At the GFN1-xTB (tight binding) level, trigonal GaAlAs2 (P3m1) (biaxial ε∥ = -0.8%, (0001) plane) (remark: without LO-TO splitting) shows a highest phonon wavenumber at q = 0 (without LO–TO splitting) of 330 cm^-1. At the PET-OMAD-S (machine-learned potential) level, cubic Sn2MgIn (Fm-3m) (remark: without LO-TO splitting) shows a highest phonon wavenumber at q = 0 (without LO–TO splitting) of 145 cm^-1. At the Tersoff (force field) level, cubic SiGe7 (P-43m) (biaxial ε∥ = -1%, (110) plane) (remark: without LO-TO splitting) shows a highest phonon wavenumber at q = 0 (without LO–TO splitting) of 423 cm^-1. According to GGA-PBEsol, a 2D sheet of GeSb2SeTe3 (ε_biax = +2% in plane) (remark: without LO-TO splitting) has a highest phonon wavenumber at q = 0 (without LO–TO splitting) of 177 cm^-1. When unstrained AgInSe2 (I-42d) is measured, the highest zone-centre phonon is 219 cm⁻¹ (single crystal, polarised far-infrared reflectivity at room temperature). At the GGA-PBEsol level, chalcopyrite AgInSe2 (biaxial ε∥ = -2%, (001) plane) (remark: without LO-TO splitting) shows a highest phonon wavenumber at q = 0 (without LO–TO splitting) of 207 cm^-1. According to PET-OMat-S (machine-learned potential), trigonal LiAgB2C2 (P-3m1) (remark: without LO-TO splitting) has a highest phonon wavenumber at q = 0 (without LO–TO splitting) of 1081 cm^-1. At the GGA-PBEsol level, monoclinic LaAgW2O8 (C2/m) (remark: without LO-TO splitting) shows a highest phonon wavenumber at q = 0 (without LO–TO splitting) of 918 cm^-1. According to GGA-PBEsol, orthorhombic W2C (Pbcn) (remark: without LO-TO splitting) has a highest phonon wavenumber at q = 0 (without LO–TO splitting) of 752 cm^-1. According to PBE+D3(BJ), 1T-TiSe2 (ε_biax = -2.4% in the (0001) plane, all other strains zero) (remark: without LO-TO splitting) has a highest phonon wavenumber at q = 0 (without LO–TO splitting) of 330 cm^-1. According to PET-MAD-S 1.6 (machine-learned potential), hexagonal CuBeAs (P6_3/mmc) (remark: without LO-TO splitting) has a highest phonon wavenumber at q = 0 (without LO–TO splitting) of 585 cm^-1. At the CHGNet 0.3.0 (machine-learned potential) level, monoclinic HfMoV2O8 (P2) (remark: without LO-TO splitting) shows a highest phonon wavenumber at q = 0 (without LO–TO splitting) of 675 cm^-1. According to DFT-LDA, pyrite-type MgTe2 (Pa-3) (+0.75% biaxial strain in the (111) plane) (remark: without LO-TO splitting) has a highest phonon wavenumber at q = 0 (without LO–TO splitting) of 235 cm^-1. At the MACE-MPA-0+D3(BJ) (machine-learned potential) level, Cs2RbI3 (I4/mmm) (remark: without LO-TO splitting) shows a highest phonon wavenumber at q = 0 (without LO–TO splitting) of 78 cm^-1. At the rev-vdW-DF2 level, cubic Li2IrZn (F-43m) (remark: without LO-TO splitting) shows a highest phonon wavenumber at q = 0 (without LO–TO splitting) of 425 cm^-1. According to MACE-MPA-0 (machine-learned potential), HgCdSTe (P3m1) (remark: without LO-TO splitting) has a highest phonon wavenumber at q = 0 (without LO–TO splitting) of 204 cm^-1. Experimentally, unstrained Y2O3 (Ia-3) has a highest zone-centre phonon of 592 cm⁻¹ (powder, Raman). At the GGA-PBE level, rhombohedral Y2O3 (R-3c) (biaxial ε∥ = -0.75%, (0001) plane) (remark: without LO-TO splitting) shows a highest phonon wavenumber at q = 0 (without LO–TO splitting) of 574 cm^-1. According to MACE-MPA-0 (machine-learned potential), tetragonal Ba2SnZrO6 (P4/mmm) (remark: without LO-TO splitting) has a highest phonon wavenumber at q = 0 (without LO–TO splitting) of 687 cm^-1. At the SevenNet-l3i5 (machine-learned potential) level, orthorhombic Pd3Ag3Sn2 (Pmm2) (remark: without LO-TO splitting) shows a highest phonon wavenumber at q = 0 (without LO–TO splitting) of 165 cm^-1. At the GGA-PBEsol level, inverse perovskite LiSrH3 (Pm-3m) (remark: without LO-TO splitting) shows a highest phonon wavenumber at q = 0 (without LO–TO splitting) of 1092 cm^-1. Measurements on KO3Cl (P21/m) find a highest zone-centre phonon of 982 cm⁻¹ (Raman). According to GGA-PBE, KO3Cl (R3m) (remark: doubtful; without LO-TO splitting) has a highest phonon wavenumber at q = 0 (without LO–TO splitting) of 878 cm^-1. According to r2SCAN meta-GGA, purple plague (AuAl2) (Fm-3m) (uniaxial strain ∥ [111]: +1%) (remark: without LO-TO splitting) has a highest phonon wavenumber at q = 0 (without LO–TO splitting) of 262 cm^-1. At the RPBE level, fluorite-type PtAl2 (Fm-3m) (biaxial ε∥ = +1%, (001) plane) (remark: without LO-TO splitting) shows a highest phonon wavenumber at q = 0 (without LO–TO splitting) of 291 cm^-1. Experimentally, unstrained GeTe (rhombohedral ferroelectric, R3m) has a highest zone-centre phonon of 127 cm⁻¹ (Raman scattering). At the revPBE level, rhombohedral GeTe (ε_biax = +1.5% in the (0001) plane, all other strains zero) (remark: without LO-TO splitting) shows a highest phonon wavenumber at q = 0 (without LO–TO splitting) of 126 cm^-1. According to PET-MAD-S 1.6 (machine-learned potential), Hf3ZrNb2N6 (P3m1) (remark: without LO-TO splitting) has a highest phonon wavenumber at q = 0 (without LO–TO splitting) of 536 cm^-1. At the PET-MAD-S 1.6 (machine-learned potential) level, tetragonal La2Pd3IrSi4 (P4mm) (remark: without LO-TO splitting) shows a highest phonon wavenumber at q = 0 (without LO–TO splitting) of 304 cm^-1. According to PET-OMAD-S (machine-learned potential), trigonal WMo2 (P-3m1) (ε = +2.4% along [0001], all other strain components zero) (remark: without LO-TO splitting) has a highest phonon wavenumber at q = 0 (without LO–TO splitting) of 224 cm^-1. At the r2SCAN meta-GGA level, CaSeO4 (I41/a) (on the lattice of CaMoO4) (remark: without LO-TO splitting) shows a highest phonon wavenumber at q = 0 (without LO–TO splitting) of 840 cm^-1. According to PET-OMat-S (machine-learned potential), tetragonal Li2CrCoP2 (P-4m2) (remark: without LO-TO splitting) has a highest phonon wavenumber at q = 0 (without LO–TO splitting) of 389 cm^-1. According to GGA-PBEsol, trigonal HfZrSO (P3m1) (remark: without LO-TO splitting) has a highest phonon wavenumber at q = 0 (without LO–TO splitting) of 368 cm^-1. According to GGA-PBEsol, tetragonal CdBi2 (I4_122) (remark: without LO-TO splitting) has a highest phonon wavenumber at q = 0 (without LO–TO splitting) of 139 cm^-1. According to GGA-PBEsol, trigonal B3NP2 (P3m1) (remark: without LO-TO splitting) has a highest phonon wavenumber at q = 0 (without LO–TO splitting) of 979 cm^-1. At the r2SCAN+D3(BJ) level, HfPtS2Se2 (P3m1) (remark: without LO-TO splitting) shows a highest phonon wavenumber at q = 0 (without LO–TO splitting) of 325 cm^-1.